First-principles data

Compound	Symmetry	Case	Theory	Remark	Result	measured
LiHP₂O₆	R32, rhombohedral	-	PBE+D3(BJ)	doubtful	m_h* (harmonic average over directions) 2.683 m0	-
Sr3Fe2O5Br2	I4/mmm	-	DFT (PBEsol)	-	total magnetic moment per atom 0.66 μ_B/atom	-
CrFePd₆	I4mm, tetragonal	+0.75% [110] uniaxial strain	DFT-LDA	doubtful: the cells may be in different spin or electronic states, so their differences needn't come from the stated change	a-axis lattice constant 3.799 Å; c lattice constant 15.16 Å; D_calc 11.33 g/cm3; ⟨d_NN⟩ 2.669 Å; distance from iron to the closest atom in its first coordination shell 2.660 Å; longest Fe–neighbour distance in the first coordination sphere 2.705 Å	-
Ca₂SnO₄ (calcium orthostannate)	Pbam, orthorhombic	-1.5% uniaxial deformation along [001], cell otherwise fixed	HSE06@PBE	-	calculated band-gap energy 4.42 eV	unstrained Ca2SnO4 (Pbam): band gap = 5.05 eV
La2MnFeO6	P4/mmm	-	CHGNet 0.3.0 (machine-learned potential)	-	cell volume per atom 12.3 Å³/atom	-
BaCaTi2O6	Fm-3m	-1.5% biaxial strain in the (111) plane	SevenNet-0 (machine-learned potential)	-	cell volume per atom 12.2 Å³/atom	-
MnO (manganese(II) oxide)	P4₂/mmc, tetragonal	-	PET-OMat-S (machine-learned potential)	not the ground state	wavenumber of the lowest-lying optical phonon at the Brillouin zone centre (negative if imaginary) 100.6 cm⁻¹	-
cubic barium zirconate	Pm3̄m, cubic	-	DFT (PBE)	-	cell volume per atom 15.2 Å³/atom	volume = 14.73 Å³/atom (diffraction)
ordered Sc₀.₆₂₅Al₀.₃₇₅N	P6̄m2, hexagonal	-	r2SCAN+rVV10	-	CBM effective mass 0.61 m0	-
Y₄Pd₄AlBi	P4/m, tetragonal	+3% uniaxial deformation along [100], cell otherwise fixed	AM05	-	DOS near E_F (about ±0.2 eV) 0.596 states/eV per atom	-
SiGe	P63/mmc	-	DFT (PBEsol)	doubtful: it includes the strain energy of another functional's geometry	energy relative to the Imm2 phase 262.7 meV atom⁻¹	-
B2 WMo	Pm-3m	-4.5% uniaxial strain along [111], other dimensions held	EAM (force field)	-	strain energy 53.61 meV atom⁻¹; uniaxial stress (+ tensile, − compressive) -25.64 GPa	-